Sb2OSe2 (Cmc21, no. 36) was studied in r²SCAN, where its E_f equals -0.53 eV per atom.
Pt3Se2 (R32, no. 155) was studied in GGA-PBEsol, where its atomic volume equals 18.5 Å³ per atom.
Within r²SCAN, Nb3W (Pm-3n, no. 223) is found to have a unit cell dimension a of 5.218 Å, a mass per unit volume of 10.81 g/cc, a mean nearest-neighbor separation of 2.686 Å and an avg. distance from Nb to its 14 NNs of 3.032 Å.
CaZn2SO6 (R-3, no. 148) was studied in r²SCAN (remark: without LO-TO splitting), where its ω_max(Γ) equals 733 1/cm.
MnRuNiAl (F-43m, no. 216) (+0.75% [001] uniaxial strain) was studied in r2SCAN+rVV10, where its net spin moment equals 1.01 μB per atom.
Within HSE, Ba3S2Se (P-3m1, no. 164) is found to have a theoretical electronic band gap of 2.99 eV.
AlB2N3 (P3m1, no. 156) (under 5 GPa) was studied in LDA (VWN), where its theoretical E_g^dir equals 4.185 eV.
Cd5HgS4Se2 (P3m1, no. 156) was studied in PET-OMAD-S+D3(BJ) (machine-learned potential), where its stiffness matrix element C44 equals 11.91 GPa, its Hill-averaged Poisson ratio equals 0.394, its isotropic aggregate V_P equals 3.727 km/s, its v_t (polycrystal) equals 1.560 km/s and its Θ_D (elastic) equals 179.3 K.
V2Co (I4/mcm, no. 140) was studied in r²SCAN, where its N(E) within ~0.2 eV of E_F equals 1.083 states/eV per atom.
InAlB2Sb2P2 (Pmm2) was studied in r2SCAN+SOC, where its N(E) within ~0.4 eV of E_F equals 0.314 states/eV per atom.
Within rev-vdW-DF2, ordered GaAs0.6Sb0.4 (R3m, no. 160) (remark: doubtful: it includes the strain energy of another functional's geometry) is found to have an E_f of -0.20 eV per atom.
Cu3RhAl4 (Cmmm) was studied in r²SCAN, where its bulk resistivity at room temperature equals 8.9 μΩ-cm.
K2BaMo2O8 (R-3m, no. 166) was studied in r²SCAN, where its unit cell dimension a equals 6.000 Å, its cell parameter along the c axis equals 21.41 Å, its mass per unit volume equals 3.996 g/cc, its mean nearest-neighbor separation equals 1.984 Å, its minimum distance from K to its nearest neighbors equals 2.685 Å and its longest center-to-vertex distance in the K coordination polyhedron equals 3.119 Å.
ZrNbSe4 (I-4m2, no. 119) (-1% [001] uniaxial strain) was studied in r²SCAN, where its atomic volume equals 24.0 Å³ per atom.
Within SG4, ordered ScIn0.5Ga0.5O3 (P-3m1, no. 164) (-3% axial strain along [0001] at fixed cross-section) is found to have a lowest zone-center optical phonon frequency (negative if imaginary) of 71.78 1/cm.
Within GGA-PBEsol, CoMoN2 (P63mc, no. 186) (remark: without LO-TO splitting) is found to have an ω_max(Γ) of 800 1/cm.
Within vdW-DF3-opt2, HfMoSe2Te2 (P3m1, no. 156) is found to have an atomic volume of 24.9 Å³ per atom.
SiCN2 (Pmn21, no. 31) (biaxial ε_∥ = +2%, (001) plane) was studied in r²SCAN, where its longest center-to-vertex distance in the C coordination polyhedron equals 1.583 Å and its ε_⊥ (normal to the (001) plane) equals -1.613 %.
Within WC, NaRbTa2S4 (P-3m1) (remark: doubtful: it includes the strain energy of another functional's geometry) is found to have an E_f of -1.22 eV per atom.
Within GGA-PBEsol, KAuSe2 (P4/mbm, no. 127) (biaxial ε_∥ = -2%, (100) plane) is found to have a lowest zone-center optical phonon frequency (negative if imaginary) of 21.87 1/cm.
RbZn2BO3Br2 (R32) was studied in r2SCAN+D4, where its low-frequency dielectric constant equals 4.7.
cubic Ba2BiTaO6 was studied in MACE-MPA-0 (machine-learned potential), where its atomic volume equals 16.5 Å³ per atom.
cubic CdS (F-43m, no. 216) was studied in GGA-PBEsol, where its atomic volume equals 24.8 Å³ per atom. Experimentally, it has a volume of 24.81 Å³/atom (diffraction).
chalcopyrite AgGaTe2 ([100]–[001] shear strain: +1.2%) was studied in r²SCAN (remark: without LO-TO splitting), where its ω_max(Γ) equals 201 1/cm.
Within SOGGA, LaCu5 (F-43m, no. 216) is found to have a Hill-averaged Poisson ratio of 0.358, an isotropic aggregate V_P of 4.386 km/s, a v_t (polycrystal) of 2.064 km/s and a Θ_D (elastic) of 282.7 K. Measurements on LaCu5 (Haucke compound, P6/mmm) find a Debye temperature of 258.9 K (polycrystal, calorimetric, low-temperature calorimetry).
Within HSE, CsKSn2O3 (C2, no. 5) is found to have a theoretical electronic band gap of 2.13 eV.
PtNb2S4Se2 (C2/m, no. 12) was studied in BEEF-vdW, where its atomic volume equals 22.2 Å³ per atom.
Within r²SCAN, Na2PbSnCl6 (R3, no. 146) is found to have a unit cell dimension a of 7.293 Å, a cell parameter along the c axis of 18.67 Å, a mass per unit volume of 3.386 g/cc, a mean nearest-neighbor separation of 2.728 Å and an avg. distance from Na to its 6 NNs of 2.802 Å.
Pd3CuAg2O6 (P2/m, no. 10) was studied in rMS-RPBEl, where its atomic volume equals 13.3 Å³ per atom.
GaB3P4 (Cm, no. 8) was studied in RPA@r2SCAN, where its E_f equals -0.30 eV per atom.
Cu3Au-type Pt3Pb was studied in LAK, where its N(E) within ~0.2 eV of E_F equals 0.288 states/eV per atom and its mean carrier speed at the Fermi energy equals 2.820 10⁵ m/s.
TiNi2 (Fd-3m, no. 227) (+1.6% [001] uniaxial strain) was studied in r²SCAN, where its N(E) within ~0.2 eV of E_F equals 1.177 states/eV per atom, its strain energy equals 2.153 meV atom⁻¹ and its tension-positive uniaxial stress equals 3.484 GPa.